tetragonal ordered Sn₀.₅Ge₀.₅O (space group P4/nmm) by rVV10 => lattice constant a 3.778 Å, lattice constant c 9.430 Å, density 5.511 g/cm³, mean distance to the nearest neighbour 2.188 Å
rhombohedral In₂Ga₂PAs₃ (space group R3m) by LDA => lattice constant a 4.077 Å, lattice constant c 40.21 Å, density 5.377 g/cm³, mean distance to the nearest neighbour 2.462 Å
Zr2S3Se (space group P3m1) by rev-vdW-DF2 => lattice constant a 3.681 Å, lattice constant c 11.79 Å, density 4.291 g/cm³, mean distance to the nearest neighbour 2.587 Å
Na2FeO3 (space group Cmc21) by PBEsol => lattice constant a 10.22 Å, lattice constant b 6.484 Å, lattice constant c 5.061 Å, density 2.966 g/cm³, mean distance to the nearest neighbour 1.928 Å, shortest distance from Na to its first shell of neighbours 2.297 Å
LaScTiBiO6 (space group Pm), at 4 GPa by PBEsol => lattice constant a 5.110 Å, lattice constant b 3.470 Å, lattice constant c 7.663 Å, density 6.559 g/cm³, mean distance to the nearest neighbour 1.989 Å, shortest distance from O to its first shell of neighbours 1.795 Å
InGa3S4 (space group P3m1), +3% uniaxial strain along [1-100] by PBE+D3(BJ) => lattice constant a 3.744 Å, lattice constant c 15.47 Å, density 4.073 g/cm³, mean distance to the nearest neighbour 2.406 Å, shortest distance from Ga to its first shell of neighbours 2.375 Å, longest distance from Ga to its first shell of neighbours 2.619 Å
trigonal Cd₃S₂Se (space group P3m1), at p = 3 GPa by PBEsol => lattice constant a 4.114 Å, lattice constant c 10.09 Å, density 5.390 g/cm³, mean distance to the nearest neighbour 2.502 Å, mean distance from the Cd site to its 4 nearest neighbours 2.522 Å
CaMgNF (space group I-4m2) by r2SCAN => lattice constant a 4.625 Å, lattice constant c 10.03 Å, density 3.017 g/cm³, mean distance to the nearest neighbour 2.248 Å
rhombohedral SrTi₂HfO₆ (space group R32) by PBE => lattice constant a 5.592 Å, lattice constant c 13.22 Å, density 6.371 g/cm³, mean distance to the nearest neighbour 2.027 Å, shortest distance from Hf to its first shell of neighbours 2.040 Å, longest distance from Hf to its first shell of neighbours 2.040 Å
monoclinic Hf₂TiIrSi₄ (space group Pm), -1.5% uniaxial strain parallel to [010] by r2SCAN => lattice constant a 5.033 Å, lattice constant b 3.726 Å, lattice constant c 6.635 Å, density 9.473 g/cm³, mean distance to the nearest neighbour 2.495 Å, shortest distance from Ti to its first shell of neighbours 2.595 Å
rhombohedral RuNiSi₄ (space group R3̄m), at p = 2.5 GPa by PBEsol => lattice constant a 3.840 Å, lattice constant c 19.31 Å, density 5.496 g/cm³, mean distance to the nearest neighbour 2.339 Å, mean distance from the Ni site to its 8 nearest neighbours 2.341 Å
trigonal Ge₂SbGaTe₅ (space group P3m1), +1.2% uniaxial strain parallel to [0001] by rev-vdW-DF2 => lattice constant a 4.181 Å, lattice constant c 16.97 Å, density 6.299 g/cm³, mean distance to the nearest neighbour 2.927 Å, shortest distance from Sb to its first shell of neighbours 3.002 Å, longest distance from Sb to its first shell of neighbours 3.185 Å
monoclinic Sn₃CdZnSe₅ (space group Cm) by PBE => lattice constant a 13.73 Å, lattice constant b 4.081 Å, lattice constant c 10.38 Å, density 5.901 g/cm³, mean distance to the nearest neighbour 2.745 Å, β of the conventional cell 116.0 °
MoWS4 (space group P-6m2) by PBE+D3(BJ) => lattice constant a 3.151 Å, lattice constant c 12.10 Å, density 6.513 g/cm³, mean distance to the nearest neighbour 2.403 Å
MoReS2Se2 (space group Cm), -0.8% uniaxial strain along [010] by PBE+D3(BJ) => lattice constant a 25.52 Å, lattice constant b 3.146 Å, lattice constant c 5.551 Å, density 7.684 g/cm³, mean distance to the nearest neighbour 2.425 Å, shortest distance from Mo to its first shell of neighbours 2.391 Å
orthorhombic Sr₂TiPbO₆ (space group Amm2), at p = 3 GPa by PBE => lattice constant a 8.057 Å, lattice constant b 5.856 Å, lattice constant c 5.939 Å, density 6.238 g/cm³, mean distance to the nearest neighbour 2.072 Å, shortest distance from Sr to its first shell of neighbours 2.586 Å
ZrSn4S8Se2 (space group P3m1) by rev-vdW-DF2 => lattice constant a 3.715 Å, lattice constant c 29.55 Å, density 4.611 g/cm³, mean distance to the nearest neighbour 2.612 Å
monoclinic AlB₃N₄ (space group C2/m) by PBE+D3(BJ) => lattice constant a 26.75 Å, lattice constant b 2.609 Å, lattice constant c 4.464 Å, density 2.465 g/cm³, mean distance to the nearest neighbour 1.498 Å, β of the conventional cell 93.45 °
27R-SiC, biaxial ε_∥ = +0.5%, (0001) plane by PBEsol => lattice constant a 3.095 Å, lattice constant c 67.97 Å, density 3.188 g/cm³, mean distance to the nearest neighbour 1.892 Å, shortest distance from Si to its first shell of neighbours 1.891 Å, longest distance from Si to its first shell of neighbours 1.897 Å [measured: unstrained SiC (27R, R3m): a = 3.08, c = 68 Å, density 3.21 g/cm³]
monoclinic Ir₂PtNiSi₄ (space group Pm) by PBE => lattice constant a 5.416 Å, lattice constant b 3.499 Å, lattice constant c 6.012 Å, density 10.94 g/cm³, mean distance to the nearest neighbour 2.394 Å, β of the conventional cell 90.17 °
monoclinic GeSi₂ (space group C2/m), biaxial ε_∥ = -3%, (001) plane by PBEsol => lattice constant a 19.64 Å, lattice constant b 3.783 Å, lattice constant c 6.820 Å, density 3.562 g/cm³, mean distance to the nearest neighbour 2.331 Å, shortest distance from Ge to its first shell of neighbours 2.356 Å
monoclinic NbWMo₂ (space group P2/m), biaxial ε_∥ = -1%, (001) plane by PBE => lattice constant a 2.744 Å, lattice constant b 4.462 Å, lattice constant c 5.368 Å, density 12.00 g/cm³, mean distance to the nearest neighbour 2.741 Å, shortest distance from Nb to its first shell of neighbours 2.744 Å
trigonal SnSi₅C₃Ge₃ (space group P3m1) by PBEsol => lattice constant a 3.563 Å, lattice constant c 17.88 Å, density 4.336 g/cm³, mean distance to the nearest neighbour 2.081 Å
monoclinic GaB₄P₅ (space group Cm) by PBE => lattice constant a 11.08 Å, lattice constant b 3.324 Å, lattice constant c 8.223 Å, density 3.355 g/cm³, mean distance to the nearest neighbour 2.009 Å, β of the conventional cell 118.9 °
hexagonal SiGa (space group P6₃mc), at p = 2 GPa by r2SCAN => lattice constant a 3.664 Å, density 3.948 g/cm³, mean distance to the nearest neighbour 2.350 Å, mean distance from the Ga site to its 4 nearest neighbours 2.407 Å
rhombohedral Cd₄HgSSe₄ (space group R3m), at p = 2 GPa by PBEsol => lattice constant a 4.230 Å, lattice constant c 51.76 Å, density 6.200 g/cm³, mean distance to the nearest neighbour 2.577 Å, shortest distance from Se to its first shell of neighbours 2.599 Å, longest distance from Se to its first shell of neighbours 2.618 Å
orthorhombic TiTaGe₂Si₂ (space group F222), biaxial ε_∥ = +1.6%, (001) plane by LDA => lattice constant a 4.908 Å, lattice constant b 8.477 Å, lattice constant c 8.610 Å, density 7.977 g/cm³, mean distance to the nearest neighbour 2.564 Å, shortest distance from Ta to its first shell of neighbours 2.597 Å
orthorhombic TaTi₃Si₄ (space group Pmmm), +1.6% uniaxial strain parallel to [100] by PBEsol => lattice constant a 3.611 Å, lattice constant b 4.302 Å, lattice constant c 7.493 Å, density 6.231 g/cm³, mean distance to the nearest neighbour 2.594 Å, shortest distance from Ti to its first shell of neighbours 2.576 Å
orthorhombic Fe₂PtNi (space group Pmmm), biaxial ε_∥ = +4.5%, (010) plane by PBEsol => lattice constant a 2.727 Å, lattice constant b 3.429 Å, lattice constant c 5.380 Å, density 12.07 g/cm³, mean distance to the nearest neighbour 2.510 Å, shortest distance from Pt to its first shell of neighbours 2.635 Å
simple cubic Sb, at p = 1 GPa by PBE => lattice constant a 3.093 Å, density 6.833 g/cm³, mean distance to the nearest neighbour 3.093 Å, shortest distance from Sb to its first shell of neighbours 3.093 Å, longest distance from Sb to its first shell of neighbours 3.093 Å, change in volume -1.795 % [measured: Sb (Pm-3m) at ambient pressure: a = 3.16 Å (diffraction); Sb (trigonal, R-3m) at ambient pressure: density 6.62 g/cm³ (293 K)]
rhombohedral MgCdSn₂O₆ (space group R3), biaxial ε_∥ = -0.5%, (0001) plane by PBEsol => lattice constant a 5.371 Å, lattice constant c 14.49 Å, density 6.469 g/cm³, mean distance to the nearest neighbour 2.067 Å, shortest distance from Mg to its first shell of neighbours 2.077 Å, longest distance from Mg to its first shell of neighbours 2.192 Å
SmNiCu4Al7 (space group Imm2) by PBE => lattice constant a 5.101 Å, lattice constant b 8.806 Å, lattice constant c 8.687 Å